DFT results

| compound | space group | measured | theory | result |
|---|---|---|---|---|
| LaAu2Ge2 (lanthanum gold germanide) | I4/mmm | a = 4.422, c = 10.45 Å (ThCr2Si2-type tetragonal, 300 K, powder XRD) | rev-vdW-DF2 | unit-cell parameter a 4.478 angstrom; unit cell dimension c 10.471 angstrom |
| ErBiW2O9 (erbium bismuth tungsten oxide) | Pnma | a = 32.112, b = 5.64, c = 3.958 Å (293 K, diffraction, on the paper's own axes) | LDA | unit-cell parameter a 31.571 angstrom; b 5.567 angstrom; unit cell dimension c 3.861 angstrom |
| reedmergnerite (NaSi3BO8) | - | a = 7.839, b = 12.373, c = 6.807 Å (triclinic feldspar, B ordered in T1o, single crystal, 300 K, C-1 setting, single-crystal X-ray diffraction, on the paper's own axes) | vdW-DF-cx | unit-cell parameter a 6.850 angstrom; b 7.216 angstrom; unit cell dimension c 7.483 angstrom; lattice angle α 115.39 degrees; lattice parameter β 100.80 degrees; lattice angle γ 106.74 degrees |
| magnesium aluminate spinel | Fd-3m | a = 8.08 Å | PBE0 | unit-cell parameter a 8.077 angstrom |
| Pb3O4 | P42/mbc | a = 8.788, c = 6.551 Å | PBE0 | unit-cell parameter a 8.939 angstrom; unit cell dimension c 6.605 angstrom |
| GdScS3 | Pnma | a = 7.036, b = 9.457, c = 6.383 Å (diffraction, on the paper's own axes) | r2SCAN+rVV10 | unit-cell parameter a 7.047 angstrom; b 9.473 angstrom; unit cell dimension c 6.381 angstrom |
| half-Heusler SnCoTi | - | a = 6.009 Å (diffraction) | BEEF-vdW | unit-cell parameter a 5.975 angstrom |
| Ba2ZrS4 | I4/mmm | a = 4.854, c = 15.911 Å (single crystal, 100 K, single-crystal X-ray diffraction) | r2SCAN0 | unit-cell parameter a 4.969 angstrom; unit cell dimension c 15.786 angstrom |
| α-iron | - | a = 2.86 Å | r2SCANh | unit-cell parameter a 2.889 angstrom |
| GdScO3 | Pnma | a = 5.745, b = 7.931, c = 5.481 Å (orthorhombic perovskite, Pnma setting, powder X-ray diffraction, on the paper's own axes) | RPBE | unit-cell parameter a 5.815 angstrom; b 8.111 angstrom; unit cell dimension c 5.556 angstrom |
| Na2ZnSn2S6 (sodium zinc tin sulfide) | Fdd2 | a = 12.951, b = 23.58, c = 7.285 Å (293 K, diffraction, on the paper's own axes) | HSE06 | unit-cell parameter a 13.025 angstrom; b 23.853 angstrom; unit cell dimension c 7.407 angstrom |
| orthorhombic neodymium gallate | - | a = 3.841 Å (perovskite, pseudocubic lattice parameter, on the paper's own axes) | r2SCAN+rVV10 | unit-cell parameter a 5.491 angstrom; b 7.699 angstrom; unit cell dimension c 5.423 angstrom |
| Nb2CAs MAX phase | - | a = 3.322, c = 11.911 Å (293 K, powder XRD) | PBEsol | unit-cell parameter a 3.298 angstrom; unit cell dimension c 11.911 angstrom |
| Pb7Bi4Se13 (lead bismuth selenide) | C2/m | a = 13.991, b = 4.262, c = 23.432 Å (300 K, on the paper's own axes) | r2SCANh | unit-cell parameter a 14.163 angstrom; b 4.248 angstrom; unit cell dimension c 23.872 angstrom; lattice parameter β 96.79 degrees |
| Rh-Sn compound RhSn2 | I4/mcm | a = 6.4, c = 5.64 Å (C16, above 500 C form) | vdW-DF3-opt2 | unit-cell parameter a 6.448 angstrom; unit cell dimension c 5.730 angstrom |
| xenotime terbium phosphate | - | a = 6.941, c = 6.07 Å (zircon) | LDA | unit-cell parameter a 6.837 angstrom; unit cell dimension c 5.980 angstrom |